{"formula": "tetragonal In₃Te (110)", "sg": "P4/mmm, no. 123", "case": "11.1 Å thick", "xc": "hybrid DFT (HSE06)", "calculated band gap [eV]": 0.0}
{"formula": "hexagonal Ta₅As₂P₃", "sg": "P-6m2, no. 187", "xc": "DFT-LDA", "electronic density of states near the Fermi level (within about 0.4 eV) [states/eV per atom]": 0.201}
{"formula": "chalcopyrite silver aluminum selenide", "sg": "I-42d, no. 122", "xc": "B1WC", "calculated largest Eg near the Fermi energy [eV]": 2.187, "calculated ε(lowest unoccupied) − ε(highest occupied) [eV]": 2.187, "experimental value": "band gap = 2.55 eV"}
{"formula": "tetragonal Hf₈Sn", "sg": "I4/mmm, no. 139", "xc": "DFT (PBEsol)", "unit-cell parameter a [Å]": 9.468, "c [Å]": 4.288, "theoretical density [g cm⁻³]": 13.36, "average nearest-neighbor distance [Å]": 3.084, "minimum interatomic distance [Å]": 3.073}
{"formula": "La2SiO5", "sg": "P21/c", "case": "Ba substituting for La (7-fold site), 1 in 8", "xc": "SevenNet-l3i5+D3(BJ) (machine-learned potential)", "substitutional energy [eV]": 3.7}
{"formula": "cubic MgRh₂", "sg": "Fd-3m, no. 227", "case": "Ba dopant on a Mg site, 1 out of 8", "xc": "DFT (r2SCAN)", "unit-cell parameter a [Å]": 7.334, "average distance from the dopant site to its 16 nearest neighbors [Å]": 3.194, "volume change per atom [%]": 4.079}
{"formula": "hexagonal W₂TiMoTe₈", "sg": "P-6m2, no. 187", "case": "neutral Te vacancy (site 4 of 4), 36-atom supercell, referenced to the pure elements", "xc": "r²SCAN+rVV10", "E_form [eV]": 0.5}
{"formula": "tetragonal HfZrN₂O", "sg": "I4mm, no. 107", "xc": "MACE-MPA-0 (machine-learned potential)", "lowest zone-center optical phonon frequency (negative if imaginary) [1/cm]": 130.1}